{"formula": "SrPb(CO3)2", "sg": "Cm", "xc": "r2SCAN meta-GGA", "V/N [Å3/atom]": 13.0}
{"formula": "beta-Mg3As2", "xc": "r2SCAN meta-GGA", "V/N [Å3/atom]": 21.2, "measured": "Mg3As2 (Pn-3m): volume = 22.70 Å³/atom (diffraction)"}
{"formula": "hexagonal In3Hf10Sb3", "sg": "P-62m, no. 189", "xc": "r2SCAN meta-GGA", "V/N [Å3/atom]": 21.7}
{"formula": "hexagonal BeNbB", "sg": "P63/mmc, no. 194", "xc": "r2SCAN meta-GGA", "V/N [Å3/atom]": 10.1}
{"formula": "rhombohedral BaSnP2O8", "sg": "R-3, no. 148", "xc": "r2SCAN meta-GGA", "V/N [Å3/atom]": 13.1, "measured": "BaSnP2O8 (C2/m): volume = 14.13 Å³/atom (293 K, diffraction)"}
{"formula": "tetragonal PdTa2Ge2", "sg": "I4/mmm, no. 139", "xc": "r2SCAN meta-GGA", "V/N [Å3/atom]": 17.3}
{"formula": "monoclinic In3CuPb2S7", "sg": "Cm, no. 8", "xc": "r2SCAN meta-GGA", "V/N [Å3/atom]": 22.4}
{"formula": "tetragonal GaBeAu2Ca", "sg": "P4/nmm, no. 129", "xc": "r2SCAN meta-GGA", "V/N [Å3/atom]": 18.8}
{"formula": "triclinic TlC4N3", "sg": "P-1, no. 2", "xc": "r2SCAN meta-GGA", "V/N [Å3/atom]": 19.1}
{"formula": "rhombohedral GaBiO3", "sg": "R3c, no. 161", "xc": "DFT (PBEsol)", "V/N [Å3/atom]": 12.0}
{"formula": "trigonal Bi2Mg2Ca", "sg": "P-3m1, no. 164", "xc": "r2SCAN+rVV10", "V/N [Å3/atom]": 29.7, "measured": "volume = 29.76 Å³/atom (diffraction)"}
{"formula": "tetragonal Au2PdCl4", "sg": "I4/m, no. 87", "xc": "r2SCAN+rVV10", "V/N [Å3/atom]": 26.8}
{"formula": "tetragonal Au2CdO4", "sg": "I41/a, no. 88", "xc": "r2SCAN meta-GGA", "V/N [Å3/atom]": 12.7}
{"formula": "monoclinic ZrThI4", "sg": "P21/m, no. 11", "xc": "r2SCAN+rVV10", "V/N [Å3/atom]": 34.4}
{"formula": "hexagonal Rh6CaSi3B", "sg": "P-6m2, no. 187", "xc": "r2SCAN meta-GGA", "V/N [Å3/atom]": 13.8}
{"formula": "trigonal AuLi2Te2", "sg": "P-3m1, no. 164", "xc": "r2SCAN+rVV10", "V/N [Å3/atom]": 23.1}
{"formula": "rhombohedral Au2Mg2Ba3Te2", "sg": "R-3m, no. 166", "xc": "r2SCAN+rVV10", "V/N [Å3/atom]": 34.4}
{"formula": "NiPdZn2", "sg": "P4/mmm", "xc": "r2SCAN meta-GGA", "V/N [Å3/atom]": 12.8}
{"formula": "RuBe2Ga", "sg": "Fm-3m", "xc": "r2SCAN meta-GGA", "V/N [Å3/atom]": 10.8}
{"formula": "orthorhombic YP2O6F", "sg": "I212121, no. 24", "xc": "DFT-LDA", "V/N [Å3/atom]": 13.1}
{"formula": "monoclinic AlScO3", "sg": "C2/m, no. 12", "xc": "r2SCAN meta-GGA", "V/N [Å3/atom]": 11.2, "measured": "AlScO3 (Pnma): volume = 9.30 Å³/atom (293 K, diffraction)"}
{"formula": "tetragonal BeAs", "sg": "P4/nmm, no. 129", "xc": "r2SCAN+rVV10", "V/N [Å3/atom]": 17.0}
{"formula": "hexagonal TaNaO2", "sg": "P63/mmc, no. 194", "xc": "r2SCAN meta-GGA", "V/N [Å3/atom]": 10.8}
{"formula": "Ti2Cu2SiP", "sg": "P4mm", "xc": "DFT (PBEsol)", "V/N [Å3/atom]": 13.1}
{"formula": "ZrIBr", "sg": "Pmn21", "xc": "rev-vdW-DF2", "V/N [Å3/atom]": 28.6}
{"formula": "TlCa2SbTe4", "sg": "Cmmm", "xc": "r2SCAN+rVV10", "V/N [Å3/atom]": 32.6}
{"formula": "rhombohedral Sb2Te3", "sg": "R3m, no. 160", "xc": "rev-vdW-DF2", "V/N [Å3/atom]": 33.3, "measured": "Sb2Te3 (R-3m): volume = 31.97 Å³/atom (302 K, diffraction)"}
{"formula": "monoclinic MoTiHgO6", "sg": "Cm, no. 8", "xc": "r2SCAN+D4", "V/N [Å3/atom]": 12.8}
{"formula": "monoclinic CdNO3Cl", "sg": "Pc, no. 7", "xc": "r2SCAN+rVV10", "V/N [Å3/atom]": 15.8}
{"formula": "triclinic TiCa2Si3O10", "sg": "P-1, no. 2", "xc": "r2SCAN meta-GGA", "V/N [Å3/atom]": 10.8}
{"formula": "Sr2ScPO2", "sg": "I4/mmm", "xc": "HSE06 hybrid DFT", "V/N [Å3/atom]": 18.1}
{"formula": "hexagonal ordered Ba0.5Sr0.5Sn3", "sg": "P-6m2, no. 187", "xc": "r2SCAN meta-GGA", "V/N [Å3/atom]": 31.0}